DFT (r2SCAN) gives Ba$_{2}$Zn$_{2}$As$_{2}$O (space group #12) a computed E$_{P}$ at the smallest direct gap of 0.00 eV and a computed absorption onset offset E$_{onset}$ − E$_{g}$ of 0.51 eV.
r2SCAN+rVV10 gives Cs$_{2}$AgI (space group #225) a ΔH$_{f}$ of -0.8 eV atom⁻¹.
r2SCAN+rVV10 gives Hg$_{3}$B$_{2}$F$_{7}$ (space group #166) a net magnetic moment μ of 0.0 Bohr magnetons per atom.
DFT (r2SCAN) gives GeTe$_{3}$I$_{2}$ (space group #164) a DOS effective mass of electrons m$_{de}$ of 0.35 m_e, an effective electron mass m$_{n}$* in the direction of lowest mass of 0.18 m_e, a largest principal value of the conduction-band effective mass tensor of 1.21 m_e, a splitting between the lowest and next conduction bands at the conduction band minimum of 0.33 eV, a hole density-of-states effective mass of 3.96 m_e and a smallest principal effective mass of holes of 0.56 m_e.
vdW-DF3-opt2 gives InOI (space group #59) a computed monolayer E$_{g}$,dir − E$_{g}$ of 0.34 eV, a monolayer ionization potential of 5.92 eV, a vacuum level offset ΔE$_{vac}$ between the two sides of an isolated layer of 0.00 eV, a computed E$_{g}$(monolayer) − E$_{g}$(bulk) of 0.33 eV and a net sheet magnetisation of a free-standing layer of 0 μB per nm².
DFT (r2SCAN) gives Tl$_{2}$PbZrS$_{4}$ (space group #15) a volume of 26 Å³/atom. When it is measured, the volume is 25.31 Å³/atom (296 K, diffraction).
hybrid DFT (HSE06) gives ordered In$_{0.25}$Ga$_{0.75}$As$_{0.25}$P$_{0.75}$ (space group #25) a computed E$_{g}$ (direct) of 1.65 eV, a calculated density of 4.60 g/cm3 and a formation energy with respect to competing phases of 38 meV atom⁻¹.
DFT (r2SCAN) predicts that Li$_{4}$RhH$_{4}$ (space group #87) has a ΔH$_{f}$ of -0.5 eV atom⁻¹.
DFT (r2SCAN) gives γ-Nb4N3 (space group I4/mmm) a lowest principal resistivity ρ$_{min}$ at 300 K (phonon scattering only) of 33.38 micro-ohm cm.
PBEsol, for the best-conducting or the mean polarisation gives KCd2 (space group Fd-3m) (wavelength: 800, thickness: 10) a ħω_p of the lowest plasmon (most conductive polarisation or polarisation average) of 6.87 eV.
r2SCAN+rVV10 gives TlCu$_{3}$Se$_{2}$ (space group #12) a ΔH$_{f}$ of -0.2 eV atom⁻¹.
r2SCAN+rVV10 gives TeO$_{2}$ (space group #4) a min. optical phonon freq. of 40 1/cm, a highest zone-centre vibrational frequency including the LO shift of 756 1/cm and a total hyperbolic bandwidth of 417 1/cm.
DFT (r2SCAN) predicts that YC$_{2}$H (space group #63) has a volume of 10 Å³/atom.
r2SCAN+rVV10 gives Rb$_{2}$Tl$_{2}$GeO$_{4}$ (space group #14) a net magnetic moment μ of 0.0 Bohr magnetons per atom.
an independent-particle absorption spectrum (r2SCAN, shifted to HSE06's gap) predicts that HfTi2O3N2 (space group Cmcm) has an optical anisotropy Δn (589 nm) of 0.450, a refractive index at 589 nm of 2.62 and a computed absorption onset offset E$_{onset}$ − E$_{g}$ of 0.43 eV.
DFT (r2SCAN) gives Zn$_{3}$TeO$_{6}$ (space group #146) a Fröhlich polaron coupling constant α$_{e}$ of conduction-band electrons of 1.35, a large electron polaron binding energy of 81.6 meV, a Fröhlich α$_{h}$ of 4.61, a large hole polaron binding energy of 290.9 meV, a mean LO-phonon energy E$_{LO}$ of 59 meV and an electronic dielectric constant used for the polaron calculation of 4.25.
a symmetry test for piezoelectricity predicts that Cs2SnS3 (space group Cmcm) has a maximum energy harvesting figure of merit e$_{31}$,f²/ε of 0.0 GPa, a hydrostatic piezoelectric strain constant of 0.0 pC/N, a largest shear piezoelectric strain constant of 0.0 pC/N and a largest squared coupling factor of the thickness-shear mode of 0.0 %.
DFT (r2SCAN) gives Zn2(BO3)(OH) (space group P21) a volume of 12 Å³/atom.
r2SCAN+rVV10 gives Na3PO4 (space group Pmn21) a volume of 13 Å³/atom.
r2SCAN+rVV10 gives NaAg$_{3}$Te$_{4}$ (space group #62) a computed energy band gap of 0.6 eV.
an optimally tuned hybrid (PBE-based) gives thortveitite-type In$_{2}$Ge$_{2}$O$_{7}$ a tuned percentage of short-range HF exchange of 31.6 % and a ⟨r²⟩ − ⟨r⟩² of the Wannier function used for tuning of 0.85 Å².
DFT (r2SCAN) gives Ti4MoB2 (space group P2/m) a ΔH$_{f}$ of -0.5 eV atom⁻¹.
DFT (r2SCAN) gives Sr$_{3}$Ga$_{2}$ON$_{2}$ (space group #139) a calculated density of 5.07 g/cm3, a formation energy with respect to competing phases of 25 meV atom⁻¹, an atomisation energy per atom of 4.21 eV atom⁻¹ and a DOS at the Fermi level of 0.15 per eV per atom.
DFT (r2SCAN) gives O3-LiTiS$_{2}$ a volume of 16 Å³/atom. When LiTiS2 (P-3m1) is measured, the volume is 16.03 Å³/atom (diffraction).
hybrid DFT (HSE06) predicts that Rb$_{2}$KZrOF$_{5}$ (space group #107) has a computed energy band gap of 6.3 eV.
hybrid DFT (HSE06) predicts that Ba$_{2}$HgAs$_{2}$ (space group #36) has a computed E$_{g}$ (direct) of 0.64 eV.
hybrid DFT (HSE06) gives Mg(N$_{3}$)$_{2}$ (space group #58) a computed E$_{g}$ (direct) of 5.11 eV.
DFT (PBEsol) predicts that BaSr$_{2}$Cu$_{6}$Al$_{3}$ (space group #164) has a ΔH$_{f}$ of -0.2 eV atom⁻¹.
DFT (r2SCAN) predicts that KBa$_{2}$Ge$_{2}$Cl (space group #65) has a volume of 35 Å³/atom.
DFT (r2SCAN) predicts that K$_{4}$HfO$_{4}$ (space group #15) has a ΔH$_{f}$ of -2.3 eV atom⁻¹.
DFT (r2SCAN) gives NaPdH2 (space group P4/mmm) a lowest principal resistivity ρ$_{min}$ at 300 K (phonon scattering only) of 2.80 micro-ohm cm, a ratio of the resistivity along the least conductive direction to that along the most conductive of 4.94, a ρ$_{ph}$(77 K) from Ziman's formula with r2SCAN of 0.27 micro-ohm cm, a r2SCAN phonon-limited TCR at 300 K of 0.65 % per K, a Drude momentum relaxation time at T = 300 K calculated with r²SCAN of 36.6 fs and a ħω_p (r²SCAN) of 5.92 eV.
hybrid DFT (HSE06) gives KZn4As3 (space group R-3m, no. 166) a computed E$_{g}$ (direct) of 0.69 eV.